Computed values

TcF2Cl2 [Cmmm] | HSE | average DOS within approximately ±0.4 eV of the Fermi level 0.349 states/eV per atom
Pt<sub>5</sub>Pd<sub>2</sub>Zn [No. 139] | BLYP | average DOS within approximately ±0.4 eV of the Fermi level 0.974 states/eV per atom
Cd2HgTe3 [P3m1] | MGGAC | calculated max. energy gap near E<sub>F</sub> 1.237 eV | calculated HOMO-LUMO gap 1.237 eV
LaAu<sub>6</sub> [No. 15], neutral lanthanum antisite on the gold site (LaAu) (site 2 of 3), 28-site supercell | r²SCAN | average displacement of first-nearest-neighbor atoms away from the defect site 0.084 Å | maximum change in position of a host atom 0.486 Å
W3MoC4 [P-6m2], (11-20) surface, 7.2 Å film | r²SCAN | E<sub>vac</sub> − E<sub>F</sub> 4.60 eV
Ni2GaS3 [Cc] | r²SCAN | volume 17.0 Å³/atom
Sr2ZnPAs [Cmc21], (100) surface, 4.2 Å film | GGA-PBEsol | IP 2.87 eV
NaCu<sub>4</sub>Se<sub>3</sub>S [No. 156] | AM05 | average DOS within approximately ±0.4 eV of the Fermi level 0.285 states/eV per atom
TiTaW<sub>14</sub> [No. 65] | r²SCAN | average DOS within approximately ±0.4 eV of the Fermi level 0.385 states/eV per atom
Cd<sub>7</sub>ZnSe<sub>5</sub>Te<sub>3</sub> [No. 6], arsenic replacing selenium (AsSe) (site 2 of 5), 1 out of 10 | HSE | calculated HOMO-LUMO gap 0.000 eV
ZrSiO<sub>4</sub> [No. 141] | r²SCAN | lattice parameter a 6.624 Å | cell length c 5.989 Å; vs measured: a = 6.626, c = 5.986 Å (diffraction)
Pb<sub>2</sub>Cd<sub>2</sub>S<sub>3</sub>Te [No. 1], neutral cadmium antisite on the lead site (CdPb) (next to 5 S and 1 Te), 32-atom supercell, referenced to the pure elements | GGA-PBEsol | defect formation energy 0.07 eV
Ge<sub>2</sub>Si [No. 20], neutral germanium self-interstitial (Ge<sub>i</sub>), 24-site supercell | HSE | calculated HOMO-LUMO gap 0.000 eV
Pt<sub>2</sub>Ni<sub>5</sub>Ga<sub>2</sub>(001) [No. 12], 11.0 Å thick film | HSE12s (remark: doubtful: it includes the strain energy of another functional's geometry) | surface energy γ 1.66 J/m²
MgFeIr<sub>2</sub>(110) [No. 225], 8.5 Å thick film | rVV10 | surface energy γ 2.10 J/m²
NiGeP3 [Cc], neutral B interstitial, 30-atom cell | HSE | average DOS within approximately ±0.4 eV of the Fermi level 0.249 states/eV per atom
Mg<sub>2</sub>Ag<sub>3</sub>PdAl<sub>4</sub> [No. 1] | GGA-PBEsol | enthalpy of formation -0.26 eV per atom
Ti<sub>8</sub>Ta<sub>2</sub>Rh [No. 2], niobium replacing titanium (NbTi) (next to 1 Rh, 1 Ta and 9 Ti), 1 out of 24 | HSE03 | average DOS within approximately ±0.4 eV of the Fermi level 0.951 states/eV per atom
CaZnO<sub>2</sub> [No. 152] | r²SCAN | lattice parameter a 5.466 Å | cell length c 6.373 Å
Mo5Se9Te [Cm], sheet, 2 layers | r2SCAN+D3(BJ) (remark: doubtful) | EA 4.29 eV
Zn<sub>2</sub>CuAg [No. 74] | SevenNet-0 (machine-learned potential) | enthalpy of formation -0.04 eV per atom
ZrNb3C3 [R3m] | r²SCAN | average DOS within approximately ±0.2 eV of the Fermi level 0.648 states/eV per atom
Ti<sub>5</sub>ReMo<sub>2</sub> [No. 25] | r2SCAN+SOC | average DOS within approximately ±0.4 eV of the Fermi level 1.287 states/eV per atom | energy of mixing ΔE<sub>mix</sub> (reference states: Ti<sub>5</sub>Mo<sub>3</sub> and Ti<sub>5</sub>Re<sub>3</sub>, both in space group Pmm2) 1.390 meV per atom
CoIn<sub>6</sub> [No. 123], neutral indium vacancy (VIn) (site 2 of 3), 28-atom supercell, In-rich conditions | PET-OMat-S (machine-learned potential) | defect formation energy 0.31 eV
chalcopyrite CuGaSe2 [I-42d], Nb substituting for Cu, 1 in 10 | GGA-PBEsol | calculated max. energy gap near E<sub>F</sub> 0.229 eV | calculated HOMO-LUMO gap 0.000 eV; vs measured: undoped CuGaSe2 (chalcopyrite, I-42d): band gap 1.67 eV (direct)
Ag<sub>5</sub>Al<sub>7</sub> [No. 10], tin replacing aluminum (SnAl) (next to 7 Ag and 5 Al), 1 out of 14 | r²SCAN | substitutional energy 0.61 eV
Ni3V2O8 [Cmce], Pt substituting for Ni (site 2 of 2), 1 in 6 | r²SCAN | lattice parameter a 5.982 Å | b-axis lattice constant 11.64 Å | cell length c 8.168 Å | average distance from the dopant site to its 6 nearest neighbors 2.174 Å | relative change in volume per atom 3.718 %
ZrTaCo4 [F-43m] | PBEsol+SOC | total magnetic moment per atom 0.20 μ_B/atom
Ag<sub>6</sub>GeSO<sub>8</sub> [No. 141] | r²SCAN | lattice parameter a 6.981 Å | cell length c 18.30 Å; vs measured: a = 7.149, c = 18.063 Å (diffraction)
keatite (SiO<sub>2</sub>), phosphorus replacing silicon (PSi) (site 1 of 2), 1 out of 12 | HSE | calculated max. energy gap near E<sub>F</sub> 7.229 eV | calculated HOMO-LUMO gap 0.000 eV; vs measured: undoped SiO2 (phase not stated): band gap 9.0 eV (300 K)
TaMo<sub>3</sub>Se<sub>8</sub> [No. 44] | r²SCAN | average DOS within approximately ±0.4 eV of the Fermi level 0.293 states/eV per atom
SnGeO<sub>3</sub> [No. 14], nanosheet, 1 ML | r2SCAN+rVV10 | average nearest-neighbor distance ⟨d<sub>NN</sub>⟩ 1.833 Å | thickness d from the bottommost to the topmost atom 5.696 Å | lattice parameter a 5.793 Å | b-axis lattice constant 9.258 Å